Simulation summary

| compound | symmetry | system | functional | remark | calculated bandgap [eV] | experiment |
|---|---|---|---|---|---|---|
| Mg2AsBr | R3m | under 4 GPa pressure | HSE06@PBE | - | 0.96 | - |
| CSiO4 | I41md | +2.4% uniaxial strain along [110], other dimensions held | HSE06@PBE | - | 6.74 | - |
| VMgAs | Fmm2 | - | DFT (PBE) | - | 0.00 | - |
| trigonal SnHfS$_{4}$ | #164 | under 1 GPa | PBE0 | - | 2.30 | - |
| orthorhombic CuSrBaO$_{3}$ | #44 | -2.25% biaxial strain in (001), no Poisson relaxation | DFT (PBEsol) | - | 0.00 | - |
| Mg3Zn5SSe7 | Pm | - | PBE0@PBE | - | 3.30 | - |
| orthorhombic Al$_{3}$Ga$_{3}$P$_{4}$As$_{2}$ | #25 | - | GW (G0W0 from PBE) | - | 1.98 | - |
| trigonal Ga$_{2}$AlIn$_{3}$N$_{6}$ | #157 | +3% [0001] uniaxial strain, lateral dimensions fixed | DFT (PBE) | - | 0.43 | - |
| BaCdF2Cl2 | R-3m | on the lattice of BaHgF2Cl2 | DFT (PBEsol) | doubtful | 2.99 | - |
| monoclinic In$_{2}$Si$_{2}$O$_{7}$ | #12 | under 3 GPa | HSE06@PBE | - | 4.84 | - |
| D022 Al$_{3}$Mo | - | - | WC | - | 0.00 | Al3Mo (phase not stated): band gap 0 eV (metallic, no gap) |
| MgCoO2 | Cm | +0.5% biaxial strain in the (100) plane | DFT (PBE) | doubtful | 0.62 | - |
| trigonal Al$_{4}$Se$_{3}$S | #156 | - | optB86b-vdW | - | 1.24 | - |
| rhombohedral SnTiCa$_{2}$O$_{6}$ | #160 | - | DFT (PBE) | - | 3.05 | - |
| monoclinic ZnI$_{2}$O$_{6}$ | #4 | +1.5% biaxial strain parallel to (001) | PBEsol+D3(BJ) | - | 3.30 | unstrained ZnI2O6 (P21): band gap 3.9 eV (powder, optical absorption edge) |
| monoclinic Ga$_{2}$NP | #8 | +1% axial strain in the [001] direction | PBE0 | - | 1.24 | - |
| tetragonal AuCuAg | #107 | cell parameters taken from AgCuIn | PW91 | - | 0.00 | - |
| Co | Fd-3m | - | PBE+rVV10L | - | 0.00 | Co (P63/mmc): band gap 0 eV (a metal, no gap) |
| wurtzite CdS | P63mc | - | HSE06@PBE | - | 2.11 | band gap 2.42 eV (bulk) |
| Bi2TaNbO8 | Pm | -1.5% uniaxial strain along [100] | PBE0@PBE | - | 4.12 | - |
| cubic Ca$_{3}$NCl$_{3}$ | #221 | under 0.5 GPa | HSE06@PBE | - | 2.76 | - |
| cubic Zn$_{3}$P$_{2}$ | #224 | - | SCAN | - | 0.00 | Zn3P2 (P42/nmc): band gap 1.5 eV (300 K, direct) |
| Tl4PbTe3 | I4/mcm | +2.25% biaxial strain in the (001) plane | PBE0 | - | 1.35 | unstrained Tl4PbTe3 (tetragonal, I4/mcm): band gap 0.19 eV (single crystal, ellipsometry / UV-vis diffuse reflectance) |
| ZrS2 | - | sheet | HSE06@PBE | - | 2.21 | - |